Computed values

When Si0.5Ge0.5 (diamond-type random alloy, Fd-3m) is measured, the highest zone-centre phonon is 490 cm⁻¹ (film, 300 K, Raman scattering). LDA gives zinc-blende SiGe [F-43m] (+1% uniaxial strain parallel to [111]) (remark: without LO-TO splitting) a highest optical phonon frequency at Γ of 415 cm⁻¹. MACE-MPA-0 (machine-learned potential) gives TiSiO<sub>4</sub> [P6<sub>3</sub>mc] (remark: without LO-TO splitting) a highest optical phonon frequency at Γ of 1063 cm⁻¹. PBE+D3(BJ) gives Na<sub>2</sub>S [Fm-3m] (remark: without LO-TO splitting) a highest optical phonon frequency at Γ of 221 cm⁻¹. CHGNet 0.3.0 (machine-learned potential) predicts that La<sub>2</sub>TiRuO<sub>6</sub> [P4/mmm] (remark: without LO-TO splitting) has a highest optical phonon frequency at Γ of 660 cm⁻¹. MACE-MPA-0 (machine-learned potential) gives PdAuAgSn [R-3m] (remark: without LO-TO splitting) a highest optical phonon frequency at Γ of 139 cm⁻¹. As measured, unstrained BaTiO3 (P4mm) has a highest zone-centre phonon of 515 cm⁻¹ (single crystal, Raman). PBEsol predicts that tetragonal BaTiO<sub>3</sub> [P4mm] (-1% uniaxial strain parallel to [001]) (remark: without LO-TO splitting) has a highest optical phonon frequency at Γ of 511 cm⁻¹. PET-OMat-S+D3(BJ) (machine-learned potential) predicts that an atomically thin sheet of Bi<sub>2</sub>Te<sub>3</sub> (remark: without LO-TO splitting) has a highest optical phonon frequency at Γ of 148 cm⁻¹. PET-MAD-S 1.6 (machine-learned potential) predicts that Li<sub>2</sub>NbBiO<sub>6</sub> [R-3] (ε<sub>biax</sub> = -3% in the (11-20) plane, all other strains zero) (remark: without LO-TO splitting) has a highest optical phonon frequency at Γ of 846 cm⁻¹. Experimentally, KTaO3 (Pm-3m) has a highest zone-centre phonon of 546 cm⁻¹ (single crystal, 300 K, hyper-Raman scattering). r²SCAN gives cubic KTaO<sub>3</sub> (remark: without LO-TO splitting) a highest optical phonon frequency at Γ of 530 cm⁻¹. r²SCAN gives RbKCl<sub>2</sub> [P4/mmm] (+0.5% uniaxial strain parallel to [100]) (remark: without LO-TO splitting) a highest optical phonon frequency at Γ of 148 cm⁻¹. PBE predicts that HgZnSiS<sub>4</sub> [I-4] (remark: without LO-TO splitting) has a highest optical phonon frequency at Γ of 502 cm⁻¹. AM05 predicts that CsCl-type MgLa (remark: without LO-TO splitting) has a highest optical phonon frequency at Γ of 204 cm⁻¹. PW91 gives K10N3Br [P-6m2] (remark: without LO-TO splitting) a highest optical phonon frequency at Γ of 276 cm⁻¹. PBEsol predicts that ReO3-type WO<sub>3</sub> (ε<sub>biax</sub> = +2% in the (001) plane) (remark: without LO-TO splitting) has a highest optical phonon frequency at Γ of 575 cm⁻¹. Measurements on MoSSe (Janus 2H-type monolayer, P3m1) find a highest zone-centre phonon of 444 cm⁻¹ (monolayer, 10 K, Raman). PBE+D3(BJ) gives MoSSe [P-6m2] (ε<sub>biax</sub> = +2% in the (0001) plane, all other strains zero) (remark: without LO-TO splitting) a highest optical phonon frequency at Γ of 444 cm⁻¹. MACE-MPA-0 (machine-learned potential) gives Zn3Ga2O6 [R3m] (remark: without LO-TO splitting) a highest optical phonon frequency at Γ of 614 cm⁻¹. PBEsol predicts that ScInO<sub>3</sub> [R3c] (remark: without LO-TO splitting) has a highest optical phonon frequency at Γ of 624 cm⁻¹. LDA predicts that cubic perovskite LiBaF<sub>3</sub> (+4.5% [110]/[001] shear strain) (remark: without LO-TO splitting) has a highest optical phonon frequency at Γ of 450 cm⁻¹. SevenNet-l3i5 (machine-learned potential) gives NaAuH<sub>2</sub>O<sub>2</sub> [Pm] (remark: doubtful: it relaxed to a cell whose proportions differ from the given one's by over 8%; without LO-TO splitting) a highest optical phonon frequency at Γ of 3673 cm⁻¹. When AlN (F-43m) is measured, the highest zone-centre phonon is 646 cm⁻¹ (film, infrared spectroscopic ellipsometry). PBEsol predicts that wurtzite AlN (+1.5% uniaxial strain parallel to [11-20]) (remark: without LO-TO splitting) has a highest optical phonon frequency at Γ of 711 cm⁻¹. As measured, MnS (rock salt, Fm-3m) has a highest zone-centre phonon of 185 cm⁻¹ (infrared reflectance). PBE gives MnS [P6<sub>3</sub>/mmc] (remark: not the ground state; without LO-TO splitting) a highest optical phonon frequency at Γ of 252 cm⁻¹. PBEsol gives Pb<sub>2</sub>HfZrO<sub>6</sub> [P4/mmm] (remark: without LO-TO splitting) a highest optical phonon frequency at Γ of 758 cm⁻¹. PET-OMat-S (machine-learned potential) predicts that CdAl<sub>2</sub> [P-3m1] (remark: without LO-TO splitting) has a highest optical phonon frequency at Γ of 228 cm⁻¹. PBEsol predicts that Ca<sub>2</sub>NH [P-3m1] (-1% uniaxial strain parallel to [0001]) (remark: without LO-TO splitting) has a highest optical phonon frequency at Γ of 776 cm⁻¹. As measured, SnO2 (rutile, P42/mnm) has a highest zone-centre phonon of 782 cm⁻¹ (single crystal, B2g, Raman active). PBEsol predicts that SnO<sub>2</sub> [P3<sub>2</sub>21] (remark: without LO-TO splitting) has a highest optical phonon frequency at Γ of 752 cm⁻¹. PBE predicts that anti-CdI2-type Ti<sub>2</sub>O (ε<sub>biax</sub> = -1.5% in the (0001) plane) (remark: without LO-TO splitting) has a highest optical phonon frequency at Γ of 489 cm⁻¹. PW91 gives an atomically thin sheet of GeSe (remark: without LO-TO splitting) a highest optical phonon frequency at Γ of 223 cm⁻¹. Experimentally, GeZrO4 (I41/a) has a highest zone-centre phonon of 802 cm⁻¹ (powder, Raman spectroscopy). PBEsol gives GeZrO<sub>4</sub> [Cmmm] (remark: without LO-TO splitting) a highest optical phonon frequency at Γ of 781 cm⁻¹. MACE-MPA-0 (machine-learned potential) gives KPdS6I [P312] (remark: without LO-TO splitting) a highest optical phonon frequency at Γ of 312 cm⁻¹. LDA gives BaAl<sub>4</sub> [I4/mmm] (ε<sub>biax</sub> = +1.5% in the (001) plane) (remark: without LO-TO splitting) a highest optical phonon frequency at Γ of 339 cm⁻¹. Experimentally, GaAs (P63mc) has a highest zone-centre phonon of 267 cm⁻¹ (nanostructure, Raman scattering at room temperature). r²SCAN predicts that wurtzite GaAs (-2.25% uniaxial strain parallel to [11-20]) (remark: without LO-TO splitting) has a highest optical phonon frequency at Γ of 277 cm⁻¹. MACE-MPA-0+D3(BJ) (machine-learned potential) predicts that InGa<sub>3</sub>TeSe<sub>3</sub> [P3m1] (under an applied pressure of 1.5 GPa) (remark: without LO-TO splitting) has a highest optical phonon frequency at Γ of 288 cm⁻¹.